First-principles data

Cs2F6NNa (Fm-3m) / CAM-B3LYP / computed VBM–CBM gap: 7.15 eV
full-Heusler Co2FeGa, pressurized to 6 GPa / HSE06 / computed VBM–CBM gap: 0.00 eV [experimental value: Co2FeGa (Fm-3m) at ambient pressure: band gap = 0 eV (metallic, no gap)]